ClGeSbTe2 [No. 160] by hybrid DFT (HSE06) -> calculated band gap 1.2 eV
I2KO6Rb [No. 14] by DFT (r2SCAN) -> calculated band gap 4.6 eV
lead orthosilicate (Pb2SiO4) [No. 8] by DFT (r2SCAN) -> calculated band gap 3.4 eV
sodium germanide (NaGe) [No. 15] by hybrid DFT (HSE06) -> calculated band gap 1.1 eV
Ba2H3N3Sr4 [No. 8] by DD-r2SCANH with spin-orbit coupling -> calculated band gap 3.0 eV
alpha-sodium trioxovanadate(V) by hybrid DFT (HSE06) -> calculated band gap 4.9 eV; vs expt.: band gap = 3.1 eV (powder, 295 K, diffuse reflectance)
CdKLiTe2 [No. 156] by G0W0 with spin-orbit coupling -> calculated band gap 2.2 eV
Ga2O5Si [No. 2] by PBE0 -> calculated band gap 6.4 eV
ThAu2P2 [P-3m1] by hybrid DFT (HSE06) -> calculated band gap 0.5 eV
In2Sn17 [No. 1] by r2SCAN+rVV10 -> calculated band gap 0.7 eV
scandium chromate (Sc2Cr3O12) [No. 230], start: r²SCAN by GW (G0W0 from r2SCAN) -> calculated band gap 4.3 eV
Ca2H3O6Sb [No. 185] by hybrid DFT (HSE06) -> calculated band gap 5.0 eV
NbO4Tl3 [No. 173] by DFT (r2SCAN) -> calculated band gap 2.4 eV
C2MgO6Tl2 [No. 166] by hybrid DFT (HSE06) -> calculated band gap 4.5 eV
tellurium dioxide (TeO2) [No. 19] by r2SCAN+rVV10 -> calculated band gap 3.4 eV; vs expt.: TeO2 (α, P41212): optical gap = 3.75 eV
HgIn2Se2 [P-3m1] by r2SCAN+rVV10 -> calculated band gap 0.8 eV